{"compound": "GdAlO3", "space_group": "P3m1", "method": "PBE+D3(BJ)", "net magnetization [μ_B/atom]": 1.40}
{"compound": "Ni4Fe", "space_group": "C2/m", "system": "uniaxial strain ε = +0.8% along [100]", "method": "DFT-PBE", "longest Fe–X distance (X = first-shell neighbor) [Å]": 2.512, "mean lateral strain ε_lat [%]": -0.195}
{"compound": "cubic antiperovskite ZnMn3C", "system": "ferromagnetic (111) sheets with alternating magnetization", "method": "PW91", "remark": "doubtful: it includes the strain energy of another functional's geometry", "energy difference ΔE with respect to the ferromagnetically initialised state [meV per Mn atom]": 47.82}
{"compound": "ScLaO3", "space_group": "P3m1", "system": "8 GPa", "method": "DFT-PBEsol", "volume per atom [Å^3/atom]": 12.8, "experimental value": "ScLaO3 (Pnma) at ambient pressure: volume 13.31 Å³/atom (diffraction)"}
{"compound": "PdNiGe2", "space_group": "Pmc21", "system": "-4.5% biaxial strain in the (001) plane", "method": "PET-MAD-S 1.6 (machine-learned potential)", "volume per atom [Å^3/atom]": 14.2}
{"compound": "NbLiNaO2", "space_group": "P3m1", "method": "DFT-PBE", "E_f [eV/atom]": -1.69}
{"compound": "PtPdGeSi", "space_group": "Pmn21", "method": "PET-OMat-S (machine-learned potential)", "lowest optical phonon frequency at Γ (imaginary shown as negative) [cm⁻¹]": 53.71}
{"compound": "ordered CdSn0.5Si0.5N2", "space_group": "Pc", "system": "under +1.5% shear between [010] and [001]", "method": "r²SCAN+rVV10", "CBM effective mass [m₀]": 0.15}
{"compound": "Co3MnLi4O8", "space_group": "R-3m", "system": "(0001) biaxial strain, ε = -2%", "method": "DFT-PBE", "remark": "doubtful", "density of states within about 0.4 eV of the Fermi energy [states/eV per atom]": 0.270}
{"compound": "rhombohedral Al4C3", "space_group": "R-3m", "system": "uniaxial strain ε = +1% along [0001]", "method": "MACE-MPA-0 (machine-learned potential)", "elastic strain energy [meV atom⁻¹]": 0.977, "stress along the uniaxial loading direction (positive for tension) [GPa]": 2.654}
{"compound": "AlInO3", "space_group": "R3c", "system": "uniaxial strain ε = +2% along [1-100]", "method": "DFT-PBEsol", "calculated direct band gap [eV]": 2.364}
{"compound": "NiCdZn2O4", "space_group": "Cm", "method": "DFT-PBE", "average nearest-neighbor distance at the 4-coordinate Ni site [Å]": 1.996}